Computed values

r²SCAN run on Hg2OS [I-42d, #122] finished: volume per atom = 21.6 Å³/atom
GGA-PBEsol run on InGa3PSb3 [Amm2, #38] finished: volume per atom = 27.7 Å³/atom
r²SCAN run on CaRhSb2 [P4/nmm, #129] finished: volume per atom = 24.2 Å³/atom
GGA-PBEsol run on Cd4SSe2Te [Amm2, #38] finished: volume per atom = 28.8 Å³/atom
r²SCAN run on BaAuGa2 [Cmcm, #63] finished: volume per atom = 24.8 Å³/atom
r²SCAN run on kotulskite (PdTe) finished: volume per atom = 21.7 Å³/atom [expt.: volume 21.17 Å³/atom (diffraction)]
SOGGA run on Ba2UMnO6 [Fm-3m, #225] finished: volume per atom = 14.5 Å³/atom
EAM (force field) run on Fe6Co [I4/mmm, #139] finished: volume per atom = 11.6 Å³/atom
DFT-LDA run on rock-salt CdTe finished: volume per atom = 25.9 Å³/atom [expt.: CdTe (F-43m): volume 34.01 Å³/atom (diffraction)]
WC run on MgZnSiO4 [Cm, #8] finished: volume per atom = 11.1 Å³/atom
r²SCAN run on Sr2HfSe4 [P21/m] finished: volume per atom = 30.9 Å³/atom
GGA-PBEsol run on ScZrIrAg [F-43m, #216] finished: volume per atom = 18.0 Å³/atom
GGA-PBEsol run on InGa3PAs3 [P1, #1] (remark: doubtful: it relaxed to a cell whose proportions differ from the given one's by over 8%) finished: volume per atom = 23.3 Å³/atom
GGA-PBEsol run on YAgS2 [P-421m, #113] finished: volume per atom = 20.9 Å³/atom
r²SCAN run on Fe3Pt2 [I4/mmm, #139] finished: volume per atom = 13.6 Å³/atom
HSEsol+SOC run on Ba3RaTe4 [Pm-3m, #221] finished: volume per atom = 43.1 Å³/atom